When MgZn4O5 [Cm] is calculated with DFT-PBE, the atomic volume is 12.3 A^3/atom.

We ran DFT-r2SCAN on LuGaAl2O6 [Cm] (remark: doubtful) and found that its hole effective mass mh* harmonically averaged over directions is 2.478 m₀.

We ran RPBE on Ba2LaRuO6 [R-3] (remark: not the ground state) and found that its atomic volume is 16.4 A^3/atom. In the lab, Ba2LaRuO6 (P-1) shows a volume of 15.59 Å³/atom (diffraction).

When ordered Hf0.25Ti0.75O2 [C222] (uniaxially strained by +1.2% along [010]) is calculated with DFT (LDA), the strain energy per atom is 0.517 meV per atom and the uniaxial stress (tension positive) is 1.386 GPa.

We ran DFT-r2SCAN on MgSc2PbO6 [Imm2] and found that its theoretical density is 5.658 g/cc, its avg. NN distance rNN is 2.047 Å, its a is 5.680 Å, its lattice constant b is 8.220 Å, its unit cell dimension c is 5.248 Å and its average Pb-site bond length (first coordination sphere) is 2.038 Å.

When Ag3NbS4 [P-43m] is calculated with MACE-MPA-0 (machine-learned potential), the atomic volume is 29.0 A^3/atom.

We ran DFT-PBE on a 2D slab of vanadium diselenide (same cell size and shape as VS2) and found that its work function Φ is 4.88 eV.

We ran DFT-HSE06 on PbGeMo2Te6 [R3] ((0001)-plane biaxial strain: +3%) and found that its highest spin magnetic moment among all atomic sites is 2.358 μB.

When CdGa2Sb2 [Cmmm] is calculated with DFT-PBE, the computed energy band gap is 0.00 eV.

When CoNiPBr [P3m1] is calculated with revPBE, the E_form is 0.10 eV/atom.

When Ge5C7 [Cm] ((010)-plane biaxial strain: -0.75%) is calculated with DFT-PBEsol, the density of states N(E) averaged over approximately EF ± 0.4 eV is 0.177 states/eV per atom, the strain energy per atom is 0.697 meV per atom and the average in-plane normal stress (+ tensile, − compressive) is -1.152 GPa.

When TlInCr4O9 [C2/m] is calculated with PBE+U, the net spin moment is 0.73 μ_B/atom.

We ran PW91 on KCu2NbSe4 [Ama2] (remark: doubtful) and found that its hole effective mass mh* harmonically averaged over directions is 0.917 m₀.

We ran DFT-HSE06 on Zr3SnO8 [Immm] and found that its computed min. direct gap is 4.238 eV.

When rock salt tin antimonide is calculated with PET-MAD-S 1.6 (machine-learned potential) (remark: without LO-TO splitting), the ω_max(Γ) is 28 cm-1.

We ran DFT-r2SCAN on sphalerite-type cadmium selenide and found that its isotropic Poisson ratio (VRH) is 0.367, its polycrystalline longitudinal elastic wave velocity vl is 3.625 km/s, its isotropic aggregate VS is 1.659 km/s and its θD from the mean sound velocity is 181.2 K. As measured, CdSe (P63mc) has a Poisson's ratio of 0.37, a longitudinal speed of sound of 3.68 km/s (polycrystal, 295 K, ultrasonic pulse-echo), a transverse speed of sound of 1.54 km/s (300 K) and a Debye temperature of 181.7 K (at 0 K).

When Ge2NPO [Cc] ((001)-plane biaxial strain: +1.2%) is calculated with DFT-PBEsol, the a is 9.608 Å, the lattice constant b is 6.273 Å, the unit cell dimension c is 5.594 Å, the theoretical density is 4.091 g/cc, the avg. NN distance rNN is 1.905 Å and the min. P–1NN distance is 2.281 Å.

We ran PET-MAD-S 1.6+D3(BJ) (machine-learned potential) on Mo2S2SeTe [P3m1] (remark: without LO-TO splitting) and found that its ω_max(Γ) is 428 cm-1.

We ran DFT (LDA) on La3LuO6 [Cm] and found that its electron effective mass m* is 1.31 m₀.

We ran DFT-PBEsol on Si2GeN4 [P21/m] ((100) biaxial strain, ε∥ = +2.4%, ε⊥ = 0) and found that its electron effective mass m* is 0.40 m₀.

When rutile tantalum dioxide is calculated with DFT-PBE, the E_form is -2.56 eV/atom.

When 6H-silicon carbide is calculated with GFN1-xTB (tight binding), the relative energy E_rel (reference: R3m structure) is -0.85 meV per atom.

We ran DFT-PBEsol on Sn3Ge4Se4Te3 [R3m] and found that its computed energy band gap is 0.21 eV.

We ran DFT (LDA) on NiAs-type scandium monotelluride [P63/mmc] ((0001)-plane biaxial strain: +2%) and found that its computed energy band gap is 0.00 eV.